Computed values

PBEsol predicts that the cobalt nitride Co3N (space group P6_322, No. 182) (remark: doubtful) has a formation energy from the elements of -0.05 eV/atom. PBEsol predicts that Hf2ZrNiSi4 (space group Pm) has a density of states within about 0.2 eV of the Fermi energy of 0.487 states/eV per atom. PBEsol predicts that Ga6P2AsSb3 (space group Pm, No. 6) (under biaxial strain of -2.4% in the (001) plane) has a longest P–X distance (X = first-shell neighbor) of 2.413 Å and an ε⊥ (normal to the (001) plane) of 1.194 %. PBE gives CoNi2Ru (space group Cmmm) (remark: doubtful) a density of states within about 0.2 eV of the Fermi energy of 1.417 states/eV per atom. r2SCAN+rVV10 predicts that the molybdenum tungsten sulfide Mo3WS8 (space group Imm2, No. 44) has a direction-averaged hole mass mh (harmonic mean) of 0.706 mₑ. PBE gives CSi2 (space group C2/m, No. 12) an average volume per atom of 13.4 Å³/atom. LDA predicts that the lanthanum titanium aluminum oxide LaTiAl2O6 (space group I-42m, No. 121) has a max. atomic spin moment ms of 1.010 Bohr magnetons. PBEsol gives the Ni-Fe compound NiFe (space group R-3m, No. 166) (-1% axial strain in the [11-20] direction) an average volume per atom of 10.7 Å³/atom. In experiments on unstrained NiFe (P4/mmm), the volume is 11.49 Å³/atom (diffraction). PBE+D3 gives Ga4PAsSb2 (space group Pm, No. 6) (ε = +2.4% along [100], all other strain components zero) an E_strained − E_unstrained of 4.210 meV atom⁻¹ and a uniaxial stress σ (positive in tension) of 2.115 GPa. r2SCAN gives the yttrium lead tantalum oxide YPb2TaO6 (space group Pmm2, No. 25) a formation energy from the elements of -2.56 eV/atom. SevenNet-l3i5 (machine-learned potential) predicts that the scandium indium oxide ScInO3 (space group R32, No. 155) (ε = +1% along [1-100], all other strain components zero) has an E_strained − E_unstrained of 1.041 meV atom⁻¹ and a uniaxial stress σ (positive in tension) of 2.622 GPa. PBEsol predicts that the hafnium vanadium niobium oxide Hf2VNbO8 (space group Pmm2, No. 25) has an average volume per atom of 10.3 Å³/atom.